{"compound": "2H delafossite cuprous aluminate", "system": "-3.6% (0001) biaxial strain, out-of-plane dimension fixed", "method": "PET-OMat-S (machine-learned potential)", "remark": "without LO-TO splitting", "highest zone-center phonon frequency [cm⁻¹]": 861, "experimental value": "unstrained CuAlO2 (delafossite, R-3m): highest zone-centre phonon = 767 cm⁻¹ (powder, Raman spectroscopy)"}
{"compound": "tantalum monoboride", "space_group": "#225", "system": "lattice fixed to that of TaC", "method": "DFT (PBEsol)", "remark": "without LO-TO splitting", "highest zone-center phonon frequency [cm⁻¹]": 673}
{"compound": "AgTiAl2", "space_group": "#187", "method": "PET-OMat-S (machine-learned potential)", "remark": "without LO-TO splitting", "highest zone-center phonon frequency [cm⁻¹]": 318}
{"compound": "GeO", "space_group": "P4/nmm", "system": "at 1.5 GPa", "method": "r²SCAN+rVV10", "remark": "without LO-TO splitting", "highest zone-center phonon frequency [cm⁻¹]": 530}
{"compound": "1T-HfS2", "space_group": "P-3m1", "system": "-1% uniaxial strain along [1-100]", "method": "r²SCAN+D3(BJ)-ATM", "remark": "without LO-TO splitting", "highest zone-center phonon frequency [cm⁻¹]": 336, "experimental value": "unstrained HfS2 (1T, P-3m1): highest zone-centre phonon = 340.2 cm⁻¹ (300 K, Raman scattering)"}
{"compound": "MgAgSb", "space_group": "F-43m", "method": "MACE-MPA-0 (machine-learned potential)", "remark": "without LO-TO splitting", "highest zone-center phonon frequency [cm⁻¹]": 150}
{"compound": "MgCd2SSe2", "space_group": "Imm2", "system": "-3.6% biaxial strain in the (001) plane, other dimensions held", "method": "PET-OMAD-S (machine-learned potential)", "remark": "without LO-TO splitting", "highest zone-center phonon frequency [cm⁻¹]": 384}
{"compound": "SiGe", "space_group": "P3m1", "system": "+2% uniaxial strain along [0001], other dimensions held", "method": "DFT (PBEsol)", "remark": "without LO-TO splitting", "highest zone-center phonon frequency [cm⁻¹]": 468, "experimental value": "Si0.5Ge0.5 (diamond-type random alloy, Fd-3m): highest zone-centre phonon = 490 cm⁻¹ (film, 300 K, Raman scattering)"}